DFT results

grossular (Ca3Al2Si3O12) by HSEsol -> calculated bandgap energy 7.12 eV
layered LiCoO2 by rev-vdW-DF2 -> volume 8.1 Å^3/atom [experimental value: volume 8.06 Å³/atom (diffraction)]
cotunnite-type SnCl2 (space group Pnma) by DFT-LDA -> formation energy -1.19 eV/atom [experimental value: formation enthalpy -325.1 kJ/mol (298 K)]
L12 PdCu3 (space group Pm-3m) by BEEF-vdW -> volume 13.3 Å^3/atom [experimental value: volume 12.56 Å³/atom (diffraction)]
TlAsS2 (space group P21/c) by r²SCAN -> unit-cell edge length a 6.207 Å, unit cell dimension b 11.491 Å, lattice parameter c 12.595 Å, β angle 104.85 °
monoclinic PbCrO4 by r2SCAN+D3 (remark: D3 may have made this false) -> formation energy -1.79 eV/atom [experimental value: formation enthalpy -225.2 kcal/mol, or -1.628 eV/atom (single crystal, 298 K)]
L12 Ni3Si by vdW-DF-cx -> shear modulus of a randomly oriented polycrystal 113 GPa, polycrystalline Young's modulus E 290 GPa, ν_iso 0.289, elastic tensor component C11 335 GPa, elastic tensor component C12 177 GPa, elastic tensor component C13 177 GPa [experimental value: Young's modulus 139.3 GPa]
rutile GeO2 (space group P42/mnm) by r2SCAN+rVV10 -> formation energy -1.90 eV/atom [experimental value: formation enthalpy -580.1 kJ/mol (298.15 K)]
PbBi2S4 (space group Pnma) by HSE06+D3 -> K0 60 GPa [experimental value: bulk modulus 51 GPa (galenobismutite, single crystal, third-order Birch-Murnaghan fit to 20.9 GPa, X-ray diffraction under pressure)]
cubic BaZrO3 (space group Pm-3m) by B3LYP -> K0 156 GPa
hexagonal MgB2 by HSE06+D3 -> elastic tensor component C33 298 GPa, elastic tensor component C44 89.0 GPa, elastic tensor component C66 202 GPa
Cr2SiO4 (space group Fddd) by PBE+D3 (remark: D3 may have made this false) -> unit-cell edge length a 5.719 Å, unit cell dimension b 9.542 Å, lattice parameter c 11.043 Å [experimental value: a = 5.7, b = 9.585, c = 11.165 Å (diffraction, on the paper's own axes)]
AlTi4N3 MAX phase by r²SCAN -> elastic tensor component C33 394 GPa, elastic tensor component C44 170 GPa, elastic tensor component C66 165 GPa
rock-salt VN by RPBE -> K0 264 GPa [experimental value: VN (Fm-3m): bulk modulus 268 GPa (single crystal, film, Voigt-Reuss-Hill average of measured single-crystal elastic constants)]
ZrS3 (space group P21/m) by r2SCAN+D4 -> maximum phonon frequency at Γ with the non-analytical term correction 541 cm⁻¹
2H-WSe2 by r2SCAN+rVV10 (remark: the highest polar mode's) -> zone-centre transverse optical phonon frequency 309 cm⁻¹